YGe2NbO8 in I-4m2, #119, Al_Ge (site 1 of 2), 1/8 substitution; r2SCAN meta-GGA; a-axis lattice constant: 6.763 Å; c: 6.254 Å; ⟨d_NN⟩ (dopant site, 4-fold coordination): 1.773 Å; volume change per atom: -0.109 %
Ti2Ag intermetallic in I4/mmm, #139; r2SCAN meta-GGA; a-axis lattice constant: 2.933 Å; c: 11.91 Å [experiment: a = 2.96, c = 11.85 Å (MoSi2 type (C11b), converted to the accepted unit cell)]
barium tungsten oxide (BaW4O12) in Im-3m, #229, Mo_W, 1/8 substitution; r2SCAN meta-GGA; a-axis lattice constant: 7.722 Å; ⟨d_NN⟩ (dopant site, 6-fold coordination): 1.944 Å; volume change per atom: -0.031 %
W3MoS4Te4, I substituting for S (site 2 of 2) in a sheet, 1 in 12; r2SCAN meta-GGA; a-axis lattice constant: 3.394 Å; unit-cell edge length b: 11.74 Å; thickness d from the bottommost to the topmost atom: 3.885 Å; ⟨d_NN⟩ (dopant site, 3-fold coordination): 2.821 Å; per-atom area change ΔA/A_0: 1.704 %
Zr9Mo4O3 in P63/mmc, Ta substituting for Zr (14-fold site), 1 in 18; r2SCAN meta-GGA; a-axis lattice constant: 8.620 Å; c: 8.473 Å; ⟨d_NN⟩ (dopant site, 2-fold coordination): 2.171 Å; volume change per atom: -0.863 %
WRh3 intermetallic in P6_3/mmc, #194; r2SCAN meta-GGA; a-axis lattice constant: 5.472 Å; c: 4.351 Å [experiment: a = 5.453, c = 4.35 Å (diffraction)]
B1 hafnium mononitride, Re_Hf, 1/16 substitution; r2SCAN meta-GGA; a-axis lattice constant: 4.512 Å; ⟨d_NN⟩ (dopant site, 6-fold coordination): 2.272 Å; volume change per atom: -0.869 %
YSc6GaN8 in Pmm2; r2SCAN meta-GGA; a-axis lattice constant: 4.533 Å; unit-cell edge length b: 4.545 Å; c: 9.053 Å
Cu2C3S3 in P-1, Pt substituting for S (site 2 of 3), 1 in 12; r2SCAN meta-GGA; a-axis lattice constant: 3.765 Å; unit-cell edge length b: 8.807 Å; c: 8.179 Å; average distance from the dopant atom to the nearest neighboring atom: 2.015 Å; volume change per atom: -4.100 %
copper gold oxide (CuAuO2) in I4_122, #98, Ni_Au, 1/8 substitution; r2SCAN meta-GGA; a-axis lattice constant: 4.347 Å; c: 10.55 Å; ⟨d_NN⟩ (dopant site, 4-fold coordination): 1.885 Å; volume change per atom: -2.537 %
zirconium titanium nitride (ZrTiN) in Pmmn, #59; r2SCAN meta-GGA; a-axis lattice constant: 3.187 Å; unit-cell edge length b: 4.109 Å; c: 6.622 Å
titanium aluminum carbide (Ti3AlC) in C2/m, #12, Au_Al, 1/7 substitution; r2SCAN meta-GGA; a-axis lattice constant: 5.890 Å; unit-cell edge length b: 5.896 Å; c: 4.167 Å; ⟨d_NN⟩ (dopant site, 12-fold coordination): 2.956 Å; volume change per atom: -0.010 %